First-principles data

| compound | symmetry | case | functional | remark | result | experiment |
|---|---|---|---|---|---|---|
| GaPSSe3 | P1 | neutral S-on-Se antisite (site 1 of 3), 36-atom cell | DFT (r2SCAN) | - | theoretical widest gap in the density of states around EF 2.017 eV; theoretical electronic gap between occupied and empty levels 2.017 eV | - |
| chalcopyrite copper thiogallate | I-42d, tetragonal | Zr substituting for Cu (Zr_Cu), on 1 of 8 sublattice sites | hybrid DFT (HSE06) | - | theoretical widest gap in the density of states around EF 1.603 eV; theoretical electronic gap between occupied and empty levels 0.000 eV; largest local magnetic moment (spin contribution) 0.599 μB | undoped CuGaS2 (chalcopyrite, I-42d): band gap = 2.4 eV |
| rubidium silver sulfide Rb2Ag4S3 | C2/m, monoclinic | Pb substituting for Ag (Pb_Ag) (8-fold site), dopant: Pb, 12.5% | DFT (r2SCAN) | - | theoretical widest gap in the density of states around EF 0.378 eV; theoretical electronic gap between occupied and empty levels 0.000 eV | - |
| wurtzite magnesium selenide | - | Ca substituting for Mg (Ca_Mg), on 1 of 18 sublattice sites | DSH | - | theoretical widest gap in the density of states around EF 4.616 eV; theoretical electronic gap between occupied and empty levels 4.616 eV | undoped MgSe (zincblende, F-43m): band gap = 4.0 eV |
| sulvanite-type NbCu3Te4 | - | Zr substituting for Nb (Zr_Nb), on 1 of 4 sublattice sites | r²SCAN+SOC | - | theoretical widest gap in the density of states around EF 1.025 eV; theoretical electronic gap between occupied and empty levels 0.000 eV | - |
| calcium lanthanum oxide CaLa2O4 | Fd-3m, cubic | neutral La vacancy (V_La), supercell size: 28 atoms | r²SCAN50 | doubtful | theoretical widest gap in the density of states around EF 3.042 eV | - |
| zinc monoxide | - | Ta substituting for Zn (Ta_Zn), on 1 of 18 sublattice sites | LAK | - | theoretical widest gap in the density of states around EF 1.396 eV; theoretical electronic gap between occupied and empty levels 0.000 eV | undoped ZnO (wurtzite, P63mc): band gap = 3.2 eV |
| Zn2CrAl3O8 | R-3m | neutral O interstitial, 28-atom cell | r²SCAN+rVV10 | - | theoretical widest gap in the density of states around EF 3.196 eV; theoretical electronic gap between occupied and empty levels 3.196 eV | - |
| tetragonal BaTiO3 | P4mm | Hf substituting for Ti, 12.5% Hf | hybrid DFT (HSE06) | - | theoretical widest gap in the density of states around EF 3.481 eV; theoretical electronic gap between occupied and empty levels 3.481 eV | BaTiO3 (P4mm): band gap = 3.3 eV (n-type) |
| lanthanum zinc fluoride LaZnF5 | C2/c, monoclinic | - | hybrid DFT (HSE06) | - | theoretical widest gap in the density of states around EF 7.499 eV; theoretical electronic gap between occupied and empty levels 7.499 eV | - |
| Sr2HgP2 | Cmc21 | - | r²SCAN+SOC | - | theoretical widest gap in the density of states around EF 0.715 eV; theoretical electronic gap between occupied and empty levels 0.715 eV | - |
| FeSeS | P21/c | - | SCAN | - | theoretical widest gap in the density of states around EF 1.389 eV; theoretical electronic gap between occupied and empty levels 1.389 eV | - |
| Hg3STe2 | Cm, monoclinic | neutral S vacancy (V_S), supercell size: 36 atoms | DFT (r2SCAN) | - | theoretical widest gap in the density of states around EF 0.435 eV; theoretical electronic gap between occupied and empty levels 0.435 eV | - |
| CaGeO3 perovskite | Pnma | - | DD-RSH-CAM | - | theoretical widest gap in the density of states around EF 5.411 eV; theoretical electronic gap between occupied and empty levels 5.411 eV | - |
| cesium indium fluoride Cs2InF5 | P4/mmm, tetragonal | - | TM | - | theoretical widest gap in the density of states around EF 5.229 eV; theoretical electronic gap between occupied and empty levels 5.229 eV | - |
| strontium iodide SrI4 | P-1, triclinic | neutral I interstitial (I_i), supercell size: 30 atoms | sX-LDA | - | theoretical widest gap in the density of states around EF 0.936 eV; theoretical electronic gap between occupied and empty levels 0.936 eV; total spin magnetic moment of the cell 1 μB; largest local magnetic moment (spin contribution) 0.410 μB | - |
| Sr2CaO3 | P-3m1 | Ba substituting for Sr, 1 in 8 | DFT (r2SCAN) | - | theoretical widest gap in the density of states around EF 3.598 eV; theoretical electronic gap between occupied and empty levels 3.598 eV | - |
| hexagonal zinc metatitanate | - | Mg substituting for Zn (Mg_Zn), on 1 of 8 sublattice sites | DFT (r2SCAN) | - | theoretical widest gap in the density of states around EF 3.505 eV; theoretical electronic gap between occupied and empty levels 3.505 eV | undoped ZnTiO3 (R-3): band gap = 3.1 eV |
| scandium copper zirconium selenide ScCuZrSe4 | Imma, orthorhombic | Y substituting for Sc (Y_Sc), on 1 of 4 sublattice sites | HISS | - | theoretical widest gap in the density of states around EF 0.966 eV; theoretical electronic gap between occupied and empty levels 0.966 eV | - |
| Sn3GeSe4 | Pm, monoclinic | - | HSEsol | - | theoretical widest gap in the density of states around EF 0.910 eV; theoretical electronic gap between occupied and empty levels 0.910 eV | - |
| Hf3GeO8 | I-42m, tetragonal | - | GW (G0W0 from r²SCAN) | - | theoretical widest gap in the density of states around EF 6.486 eV; theoretical electronic gap between occupied and empty levels 6.486 eV | - |
| Cu2HfSSe2 | P-1 | neutral Xe interstitial, 24-atom cell | hybrid DFT (HSE06) | - | theoretical widest gap in the density of states around EF 0.729 eV; theoretical electronic gap between occupied and empty levels 0.722 eV | - |
| rubidium telluride Rb2Te5 | C2/m, monoclinic | - | hybrid DFT (HSE06) | - | theoretical widest gap in the density of states around EF 0.981 eV; theoretical electronic gap between occupied and empty levels 0.981 eV | - |
| stannite copper cadmium germanium selenide | - | Ru substituting for Cu (Ru_Cu), dopant: Ru, 6.25% | hybrid DFT (HSE06) | doubtful | theoretical widest gap in the density of states around EF 0.518 eV; theoretical electronic gap between occupied and empty levels 0.518 eV | undoped Cu2CdGeSe4 (α, stannite type, I-42m): band gap = 1.2 eV |